DFT results

According to r²SCAN+U, Lu2TiO5 (space group Pnma) has a density of 7.75 g/cm³.
At the HSE06 hybrid DFT level, PbCu₂O₂ (space group C2/c) shows a computed least direct gap of 1.72 eV. In the lab, PbCu2O2 (C2/c) shows a band gap of 1.7 eV (powder, optical measurement).
According to r²SCAN+rVV10, Mg5N2Te2 (space group Imma) has a density of 4.10 g/cm³ and a cohesive energy of 3.50 eV/atom.
At the optB86b-vdW level, Zn₂ScAlSeS₄ (space group R3m) shows a computed band gap of 1.14 eV.
At the the learned potential PET-MAD, at its own relaxed structure and not DFT's level, LaHf₃As₄ (space group Fmmm) shows a volume in a learned potential, at its own relaxed structure of 22.29 Å³ per atom, a formation energy in a learned potential, at its own relaxed structures of -0.975 eV per atom and an energy above rivals in a learned potential, at its own relaxed structures of 339 meV per atom.
According to r2SCAN meta-GGA, the (100) surface of TiO2 (space group P42/nmc) (remark: perhaps lowered by a distortion) has a surface energy of 0.89 J/m2. Measurements on TiO2 (rutile, P42/mnm) find a mean surface energy of 2.2 J/m² (calorimetry).
According to r2SCAN meta-GGA, MgInO2 (space group P4/nmm) has a formation energy of -2.22 eV/atom.
At the r²SCANh level, K₂HgSn (space group P6₃/mmc) shows a magnetic moment of 0.00 μB/atom.